Computed values

NbWMoO9 in P3m1
functional: vdW-DF2
remark: doubtful: it includes the strain energy of another functional's geometry
ΔH_f: -2.34 eV/atom

ZrGe in Fm-3m
functional: r2SCAN-L
ΔH_f: -0.79 eV/atom

Ag2PdS2 in Cmc21
functional: SevenNet-l3i5 (machine-learned potential)
remark: doubtful: it relaxed to a cell whose proportions differ from the given one's by over 8%
ΔH_f: -0.14 eV/atom

CaCuZn in Imma
functional: PBEsol
ΔH_f: -0.17 eV/atom

CaHfGa in P4/nmm
functional: PET-MAD-S 1.6 (machine-learned potential)
ΔH_f: -0.36 eV/atom

CaZnTe2 in P-31m
functional: PET-OMat-S (machine-learned potential)
ΔH_f: -0.81 eV/atom

InGa2AlAs4 in I-42m
functional: WC
ΔH_f: -0.31 eV/atom

Co2Sn2Ge in P-3m1
functional: SevenNet-0 (machine-learned potential)
remark: doubtful: it relaxed to a cell whose proportions differ from the given one's by over 8%
ΔH_f: -0.10 eV/atom

CaAl2Se4 in I422
functional: LDA
ΔH_f: -1.19 eV/atom

ScCo2B2 in Fddd
functional: HSE06
remark: doubtful: it includes the strain energy of another functional's geometry
ΔH_f: -0.28 eV/atom

CaSn3Te4 in Pm-3m
functional: PET-OMAD-S (machine-learned potential)
ΔH_f: -0.63 eV/atom

Ir2Au in I4/mmm
functional: PET-OMAD-S (machine-learned potential)
ΔH_f: 0.20 eV/atom

NaS3 in Imm2
functional: HSE06
ΔH_f: -0.41 eV/atom

TiTa2Sb in P42/mmc
functional: PBEsol
ΔH_f: -0.22 eV/atom

MoPd2 in Cmcm
functional: r2SCAN
ΔH_f: -0.09 eV/atom

Sc2InY2N5 in I4mm
functional: HSE06
ΔH_f: -1.45 eV/atom

TiMo3S2Se6 in P3m1
functional: vdW-DF3-opt1
remark: doubtful: it includes the strain energy of another functional's geometry
ΔH_f: -0.87 eV/atom

Fr4BiAsP4 in Fmm2
functional: TM
remark: doubtful: it includes the strain energy of another functional's geometry
ΔH_f: -0.36 eV/atom

SrLaGe4 in I-4m2
functional: LDA
ΔH_f: -0.63 eV/atom

NbMoAl10 in P312
functional: HSE06
ΔH_f: -0.27 eV/atom

ScPtCd in I4mm
functional: TM
ΔH_f: -0.73 eV/atom

CaZn5S4Se2 in P3m1
functional: PBEsol
ΔH_f: -0.88 eV/atom

CdCu2SnTe3Se in Cm
functional: SevenNet-0 (machine-learned potential)
ΔH_f: -0.28 eV/atom

LaGa2 in P6/mmm
functional: PET-OMat-S (machine-learned potential)
ΔH_f: -0.70 eV/atom
experiment: formation enthalpy = -207 kJ/mol (298.15 K, liquid gallium solution calorimetry)